compound	symmetry	case	method	result	experiment
MgPt2AuO6	Cmmm	-	r²SCAN	density of states at the Fermi level with spin-orbit coupling 0.26 per eV per atom	-
Sn4 Sr1	No. 74	-	r²SCAN	formation energy -0.27 eV/atom	-
In2S3	P61	-	r2SCAN+rVV10	incompressibility 28 GPa	In2S3 (I41/amd): bulk modulus 57 GPa (powder, 300 K, synchrotron X-ray diffraction in a diamond anvil cell)
Au1 Sn2	No. 166	-	r²SCAN	C$_{abs}$/V of a small sphere in water (400–700 nm) 14 μm²/μm³; C$_{abs}$/V of a small sphere in water (700–1350 nm) 3.0 μm²/μm³	-
Sc6NiCu5	Cmmm	-	r²SCAN	C$_{abs}$/V of a small sphere in water (400–700 nm) 26 μm²/μm³; C$_{abs}$/V of a small sphere in water (700–1350 nm) 8.9 μm²/μm³	-
Bi1 Mo1 O4	No. 30	-	r2SCAN+U	magnitude of the Mo quadrupole coupling constant 2.31 MHz; highest nuclear quadrupole resonance frequency of molybdenum 0.630 MHz	-
C$_{5}$H$_{2}$F$_{2}$N$_{2}$O$_{3}$	No. 14	-	r2SCAN+rVV10 shifted to the HSE06 gap	RI (long-wavelength limit) 1.89; ε$_{∞}$ 3.59; refractive index at 589 nm 2.03; long-wavelength Δn 0.331; birefringence at 589 nm 0.455; Abbe coefficient 7.0	-
Ni1 Ru1 Sb2 Zr2	No. 122	-	r²SCAN	CBM effective mass 0.79 m₀	-
C$_{20}$H$_{24}$Cd$_{2}$Cl$_{4}$N$_{2}$O$_{4}$	No. 2	-	r2SCAN+rVV10 shifted to the HSE06 gap	lowest photon energy with direct absorption coefficient α$_{dir}$ ≥ 1 μm⁻¹ 2.92 eV; computed excess of the optical onset over the energy gap 0.02 eV; lowest photon energy with direct absorption coefficient α$_{dir}$ ≥ 10 μm⁻¹ 2.94 eV; α$_{direct}$ at λ = 589 nm 0.00 per μm; ideal solar cell efficiency for a 0.5 μm thick absorber with direct absorption only 2.9 %	-
NaMgP	P4/nmm	-	r²SCAN	mean atomic volume 21.7 Å3/atom	-
Mg2 Pd3 Zn4	No. 12	-	r²SCAN	spectral extent of optical hyperbolicity 0.00 eV; average interband ε₂ between 800 and 2500 nm 36	-
ThPtAl	P-62m	-	r²SCAN	orbital-resolved DOS at E$_{F}$ for Th 6d (eV⁻¹ per Th atom) 0.42; orbital-resolved DOS at E$_{F}$ for Th 5f (eV⁻¹ per Th atom) 0.13; orbital-resolved DOS at E$_{F}$ for Pt 5d (eV⁻¹ per Pt atom) 0.095; orbital-resolved DOS at E$_{F}$ for Al 3p (eV⁻¹ per Al atom) 0.20	-
Ca2PdPtH6	Fm-3m	-	r²SCAN	mean atomic volume 10.2 Å3/atom	-
TlInZrBr6	P-31c	-	r2SCAN+rVV10	mean atoms-in-molecules (AIM) basin volume for Tl 33.3 Å³; mean atoms-in-molecules (AIM) basin volume for In 31.1 Å³; mean atoms-in-molecules (AIM) basin volume for Zr 12.9 Å³; mean atoms-in-molecules (AIM) basin volume for Br 39.8 Å³	-
Al2 Ni1 V1	No. 123	-	r²SCAN	average QTAIM charge of V 0.23 e; average QTAIM charge of Ni -2.12 e; average QTAIM charge of Al 0.95 e	-
B1 C1 Fe1 Sc1	No. 129	-	r²SCAN	mean atoms-in-molecules (AIM) basin volume for Sc 9.4 Å³; mean atoms-in-molecules (AIM) basin volume for Fe 11.6 Å³; mean atoms-in-molecules (AIM) basin volume for B 7.5 Å³; mean atoms-in-molecules (AIM) basin volume for C 15.2 Å³	-
Ir1 Pd2 Sb6	No. 162	-	r²SCAN	mean atoms-in-molecules (AIM) basin volume for Ir 24.0 Å³; mean atoms-in-molecules (AIM) basin volume for Pd 19.4 Å³; mean atoms-in-molecules (AIM) basin volume for Sb 24.8 Å³	-
Co1 Ir4 P3 Y2	No. 115	Mössbauer signal from 193Ir nuclei	r²SCAN	average isomer shift relative to Ir metal 0.08 mm/s	-
Fe2 Ir1	No. 63	-	r²SCAN	logarithmic volume derivative of the magnetic moment 0.41; B 223 GPa	-
Cu1 In1 Y2	No. 123	-	r²SCAN	N(E$_{F}$) 0.60 per eV per atom	-
Na5NpTe4	Immm	-	r2SCAN+rVV10	absolute local spin moment on Np including SOC 3.75 Bohr magnetons	-
C$_{6}$H$_{17}$GeN$_{3}$S$_{3}$	No. 2	-	r2SCAN+rVV10 shifted to the HSE06 gap	lowest photon energy with direct absorption coefficient α$_{dir}$ ≥ 1 μm⁻¹ 4.22 eV; computed excess of the optical onset over the energy gap 0.15 eV; lowest photon energy with direct absorption coefficient α$_{dir}$ ≥ 10 μm⁻¹ 4.80 eV; α$_{direct}$ at λ = 589 nm 0.00 per μm; ideal solar cell efficiency for a 0.5 μm thick absorber with direct absorption only 0.0 %	-
Ag1 Ni1 Zn2	No. 166	-	r²SCAN	orbital-resolved DOS at E$_{F}$ for Ni 3d (eV⁻¹ per Ni atom) 0.81; orbital-resolved DOS at E$_{F}$ for Ag 4d (eV⁻¹ per Ag atom) 0.034; orbital-resolved DOS at E$_{F}$ for Zn 3d (eV⁻¹ per Zn atom) 0.007	-
Cd1 K2 Te4 Zn2	No. 12	-	r2SCAN+rVV10	hole eff. mass (c direction) 0.31 m₀; hole effective mass along b 0.74 m₀; effective mass of holes normal to the (100) plane 16 m₀	-